Relaxed structures from a DFT study of Ni on Sr's site in SrTiO3 (Pm-3m)

They can include metastable forms and reference structures, such as a clean host or a free molecule. Learned potentials proposed many of the starting structures, and made any amorphous part.

A periodic cell (NiO36Sr11Ti12), relaxed in DD-RSH-CAM with forces of up to 0.18 eV/Å left:
60
Lattice="3.9067 7.8133 3.9067 3.9067 3.9067 -7.8133 -3.9067 7.8133 -3.9067" pbc="T T T"
Ti 1.886 9.807 -9.823
Ti 1.877 13.631 -9.794
O 0.093 9.663 -9.653
O 2.11 5.768 -7.813
O -1.913 9.815 -7.846
O 2.063 9.76 -7.793
Sr -0.024 11.705 -7.847
Sr 3.867 11.716 -7.832
O 2.008 13.685 -7.79
O 2.143 3.912 -5.958
O 0.099 5.828 -5.869
O -1.847 7.823 -5.912
O 1.982 7.8 -5.888
O 0.067 9.774 -5.908
Ti 1.908 9.76 -5.924
O 1.982 11.727 -5.864
Ti 1.912 13.67 -5.893
O 3.984 13.671 -5.854
O 1.992 15.649 -5.899
Ti 1.934 5.892 -5.831
O 3.991 5.98 -5.771
Ti -2.022 9.735 -5.819
O 3.978 9.779 -5.789
O 0.054 13.694 -5.849
O -1.878 5.813 -3.907
O 2.009 5.823 -3.925
Sr -0.059 7.822 -3.91
Sr 3.879 7.823 -3.9
O -1.849 9.824 -3.9
O 1.948 9.767 -3.904
O 6.047 9.863 -3.907
Sr -0.033 11.713 -3.925
Sr 3.59 11.724 -3.905
Ni 6.319 11.722 -3.913
O 2.022 13.683 -3.921
Sr 3.872 15.605 -3.917
O 0.076 13.611 -2.068
O 0.09 2.041 -2.035
Ti 1.912 5.839 -1.962
O 0.069 5.87 -1.983
O 2.015 7.818 -1.981
Ti 1.896 9.745 -1.984
O 3.991 9.803 -1.993
O -1.877 3.874 -1.928
O 2.03 3.939 -1.922
O -1.882 7.816 -1.894
Ti 5.847 9.729 -1.904
O 0.057 9.757 -1.923
O 1.998 11.704 -1.949
O -1.881 11.761 -1.92
Ti 1.868 13.71 -1.938
Sr -0.029 3.861 -0.033
O 1.951 5.91 0.016
Sr 3.884 7.796 0.038
O 2.009 9.717 0.014
Sr 3.871 11.724 -0.017
Sr -0.02 11.762 -0.041
Ti 1.926 5.816 1.919
Ti 1.937 9.812 1.896
O 2.112 7.818 2.049

A periodic cell (NiO36Sr11Ti12, charge -1, net moment 1 μB), relaxed in DD-RSH-CAM:
60
Lattice="3.9067 7.8133 3.9067 3.9067 3.9067 -7.8133 -3.9067 7.8133 -3.9067" pbc="T T T"
Ti 1.88 9.797 -9.827
Ti 1.872 13.637 -9.814
O 0.059 9.742 -9.702
O 2.052 5.909 -7.8
Sr 3.87 7.794 -7.841
O -1.894 9.754 -7.813
O 1.983 9.769 -7.786
Sr -0.045 11.706 -7.844
Sr 3.877 11.716 -7.824
O 2.026 13.675 -7.783
Sr 3.864 15.646 -7.841
O 0.072 5.896 -5.889
Ti 1.925 5.871 -5.864
O -1.907 7.814 -5.903
O 2.036 7.824 -5.851
Ti 5.828 9.747 -5.878
Ti 1.902 9.754 -5.903
O 3.955 9.834 -5.85
Ti 1.909 13.676 -5.892
O 1.985 3.91 -5.799
O 5.847 7.827 -5.844
Ti -2.028 9.728 -5.844
O 0.051 9.721 -5.84
O 1.929 11.724 -5.844
O 3.962 13.615 -5.809
O 2.036 15.624 -5.85
O 5.856 15.617 -5.85
O 3.962 5.886 -5.741
O -1.854 5.81 -3.902
O 1.95 5.891 -3.894
Sr -0.052 7.81 -3.921
Sr 3.879 7.825 -3.916
O 5.905 9.721 -3.893
O -1.902 9.829 -3.901
O 1.997 9.755 -3.886
Sr -0.042 11.712 -3.928
Sr 3.675 11.731 -3.912
Ni 6.456 11.716 -3.906
O 1.969 13.676 -3.9
Sr 3.874 15.613 -3.924
O 0.057 2.072 -2.042
O 2.056 3.923 -1.968
Ti 1.904 5.839 -1.969
O 3.948 5.927 -1.97
O 0.043 9.825 -1.97
Ti 1.894 9.763 -1.969
O 0.049 13.56 -1.998
O 0.048 5.807 -1.926
O -1.832 7.815 -1.903
O 1.935 7.822 -1.916
O 3.965 9.727 -1.925
Ti 5.838 9.747 -1.931
O 2.045 11.713 -1.948
Ti 1.865 13.706 -1.945
O 1.991 5.839 0.011
Sr 3.871 7.809 0.014
O 1.95 9.783 0.012
Sr 3.877 11.722 -0.023
O 2.071 7.814 1.897
Ti 1.932 9.786 1.925

A periodic cell (NiO36Sr11Ti12, charge -2), relaxed in DD-RSH-CAM with forces of up to 0.11 eV/Å left:
60
Lattice="3.9067 7.8133 3.9067 3.9067 3.9067 -7.8133 -3.9067 7.8133 -3.9067" pbc="T T T"
Ti 1.883 9.819 -9.817
O 1.949 7.809 -9.669
O 0.051 9.779 -9.667
O 1.945 15.638 -9.655
O 2.134 5.74 -7.859
Sr 3.841 15.689 -7.852
O 2.011 9.838 -7.799
Sr 3.868 11.714 -7.825
O 2.025 13.604 -7.79
Sr 0.114 11.713 -7.713
O 2.007 7.823 -5.984
O 2.003 15.625 -5.979
Ti 1.977 5.586 -5.925
Ti -2.01 9.731 -5.93
Ti 1.92 9.669 -5.915
O 0.031 13.726 -5.85
Ti 1.929 13.76 -5.918
O -1.85 7.772 -5.772
O 0.043 9.735 -5.838
O 3.957 9.81 -5.816
O 1.924 11.726 -5.797
O 3.967 13.637 -5.822
O 3.951 5.849 -5.743
O 1.991 3.899 -5.046
Ni 6.243 11.728 -4.055
Sr -0.02 7.779 -3.969
Sr -0.046 11.71 -3.967
Sr 3.874 7.812 -3.942
O 1.974 9.666 -3.889
O -1.91 9.89 -3.867
O 6.035 9.907 -3.933
Sr 3.522 11.729 -3.944
O 1.988 13.765 -3.899
Sr 3.869 15.609 -3.938
O 1.951 6.098 -3.826
O 2.003 17.342 -3.828
O 0.044 2.051 -2.056
O 0.043 13.592 -2.052
O 2.039 3.913 -2.019
Ti 1.914 5.856 -2.036
O -1.82 7.808 -1.955
Ti -2.026 9.711 -2.038
O 0.033 9.788 -1.954
Ti 1.885 9.767 -1.969
O 3.989 9.857 -1.984
Ti 5.889 10.032 -2.007
O 1.941 11.711 -2.021
O 4 13.561 -2.007
Ti 1.864 13.724 -1.95
O 0.033 5.829 -1.93
O 1.984 7.851 -1.781
Sr 3.934 7.85 -0.063
Sr -0.038 3.842 -0.048
O 1.953 5.753 0.019
O 1.958 9.885 -0.001
Sr 3.806 11.739 0.012
O 2.012 13.554 0.015
O 2.051 7.822 1.812
Ti 1.932 5.82 1.857
Ti 1.939 9.798 1.885

A periodic cell (NiO36Sr11Ti12, charge -2), relaxed in DD-RSH-CAM:
60
Lattice="3.9067 7.8133 3.9067 3.9067 3.9067 -7.8133 -3.9067 7.8133 -3.9067" pbc="T T T"
Ti 1.886 9.791 -9.823
Ti 1.879 13.635 -9.838
O 1.969 7.825 -9.718
O 0.058 9.707 -9.675
O 1.956 15.624 -9.71
O 2.051 5.857 -7.892
Sr -0.029 11.701 -7.853
O -1.898 9.695 -7.796
O 1.997 9.868 -7.792
Sr 3.879 11.722 -7.822
O 1.999 13.62 -7.778
O 0.009 5.877 -5.852
Ti 1.946 5.869 -5.858
O 2.02 7.902 -5.925
Ti -2.019 9.746 -5.876
Ti 1.912 9.746 -5.905
Ti 1.912 13.681 -5.902
Ti 5.846 13.69 -5.866
O 2.026 15.602 -5.879
O 2 3.818 -5.782
O 3.966 5.907 -5.753
O -1.9 7.82 -5.848
O 0.039 9.76 -5.842
O 3.962 9.839 -5.814
O 1.942 11.744 -5.771
O 3.958 13.63 -5.843
O 0.029 13.726 -5.832
O -1.885 5.78 -3.889
Sr -0.061 7.816 -3.931
Sr 3.892 7.836 -3.93
O 1.981 9.72 -3.871
O 5.937 9.713 -3.89
O -1.9 9.864 -3.896
Sr -0.035 11.72 -3.936
Sr 3.665 11.745 -3.898
Ni 6.452 11.686 -3.931
O 1.989 13.72 -3.883
Sr 3.882 15.604 -3.921
O 1.952 5.94 -3.819
O 0.057 2.062 -2.056
O 2.032 3.909 -1.997
Ti 1.906 5.851 -1.989
O -1.846 7.822 -1.951
Ti 1.896 9.765 -1.951
Ti 5.846 9.764 -1.955
O 2.018 11.709 -1.982
O 0.044 13.573 -2.015
O 0.03 5.823 -1.913
O 3.956 9.714 -1.937
O 0.033 9.804 -1.945
Ti 1.896 13.726 -1.946
O 1.937 7.821 -1.832
Sr -0.037 3.884 -0.046
O 1.963 5.766 0.033
Sr 3.884 7.814 0.002
O 1.966 9.845 -0.002
Sr -0.031 11.743 -0.037
Sr 3.865 11.727 -0.035
O 2.069 7.806 1.845
Ti 1.942 5.83 1.908

A periodic cell (NiO36Sr11Ti12, net moment 2 μB), relaxed in DD-RSH-CAM:
60
Lattice="3.9067 7.8133 3.9067 3.9067 3.9067 -7.8133 -3.9067 7.8133 -3.9067" pbc="T T T"
Ti 1.88 13.631 -9.804
O 0.078 9.691 -9.674
O 2.015 11.723 -9.689
O 2.106 5.869 -7.806
O 2.053 9.735 -7.788
Sr -0.036 11.707 -7.847
O 2.003 13.71 -7.789
O 0.084 5.835 -5.874
Ti 1.915 5.904 -5.851
O -1.839 7.827 -5.939
Ti 5.815 9.708 -5.888
O 0.063 9.802 -5.896
Ti 1.905 9.769 -5.923
O 2.025 11.727 -5.881
Ti 1.912 13.662 -5.893
O 3.981 5.945 -5.788
O 1.97 7.809 -5.83
Ti -2.024 9.73 -5.828
O 3.967 9.743 -5.791
O 0.051 13.662 -5.845
O 3.971 13.709 -5.839
O 1.969 15.642 -5.838
O 5.914 11.727 -5.716
O 1.986 2.031 -3.934
O -1.88 5.845 -3.905
O 1.999 5.792 -3.92
Sr -0.06 7.822 -3.927
Sr 3.876 7.803 -3.905
O -1.86 9.786 -3.901
O 1.955 9.802 -3.895
O 6.041 9.768 -3.903
Sr -0.033 11.709 -3.931
Sr 3.709 11.726 -3.903
Ni 6.7 11.719 -3.918
O 2.014 13.649 -3.91
Sr 3.876 15.627 -3.92
O 5.982 11.724 -2.088
O 0.073 1.983 -2.01
O -1.868 3.893 -1.971
Ti 1.906 5.838 -1.968
Ti -2.02 5.9 -2.024
O 0.06 5.886 -1.972
O 2.023 7.816 -2.004
Ti 1.897 9.752 -1.997
O 3.974 9.799 -1.988
O -1.876 11.743 -1.964
O 0.064 13.661 -2.039
Ti 1.872 13.701 -1.96
O 1.986 3.932 -1.899
O 0.055 9.749 -1.925
Ti 5.826 9.719 -1.917
O 1.986 11.715 -1.918
Sr -0.032 3.878 -0.037
O 1.953 5.937 0.023
Sr -0.031 7.814 -0.031
Sr 3.868 7.798 0.015
O 2.003 9.697 0.023
Sr -0.032 11.74 -0.041
Sr 3.868 11.721 -0.021
Ti 1.919 9.822 1.9

A periodic cell (NiO36Sr11Ti12, charge +2), relaxed in DD-RSH-CAM:
60
Lattice="3.9067 7.8133 3.9067 3.9067 3.9067 -7.8133 -3.9067 7.8133 -3.9067" pbc="T T T"
O 1.565 11.851 -9.999
O 1.859 9.839 -7.857
O 2.255 5.762 -7.834
Sr 0.029 7.837 -7.819
O -1.836 9.815 -7.84
O 2.088 13.624 -7.817
Sr 0.043 11.701 -7.705
Ni 3.819 4.592 -7.164
O 2.264 3.928 -5.971
Ti -1.926 9.76 -5.998
O 1.937 7.748 -5.904
O 3.886 9.724 -5.936
O 5.782 11.691 -5.909
O 1.878 15.614 -5.864
O 3.901 17.377 -5.921
Ti 1.789 5.896 -5.767
O -0.034 9.783 -5.754
Ti 2.007 9.824 -5.802
O 1.987 11.703 -5.839
Ti 2.042 13.708 -5.765
O 3.891 5.99 -5.686
O 3.921 13.723 -5.727
Sr -0.02 3.894 -3.86
O 1.794 5.778 -3.923
Sr -0.007 7.832 -3.873
O -2.271 9.627 -3.873
O 2.034 9.732 -3.931
O 5.771 9.691 -3.935
Sr 3.937 11.718 -3.906
Sr 0.057 11.775 -3.918
O 1.864 13.667 -3.929
Sr 3.929 7.877 -3.809
O -0.024 9.658 -2.079
O 3.915 13.564 -2.095
O 3.867 5.783 -2.046
O 2.043 7.791 -1.98
Ti 5.994 9.783 -2.031
O -1.963 11.665 -2.033
O 1.879 11.685 -1.986
O -0.019 13.637 -1.954
O 2.035 15.593 -2.016
O -1.858 3.917 -1.927
Ti -1.94 5.803 -1.949
Ti 2.011 5.926 -1.9
O -0.073 6.021 -1.89
Ti 2.05 9.838 -1.919
O 3.932 9.88 -1.899
Ti 1.873 13.739 -1.879
O 1.861 3.823 -1.837
Ti -1.796 9.829 -1.818
Sr -0.015 4.051 -0.018
O 1.988 5.873 -0.02
Sr 3.942 7.815 -0.02
O 1.858 9.768 -0.03
Sr 0.099 11.722 0.05
O 2.058 13.598 -0.04
Sr 0.085 7.812 0.068
O 3.901 9.703 1.709
Ti 2.006 5.907 1.992
Ti 2.091 9.694 1.992
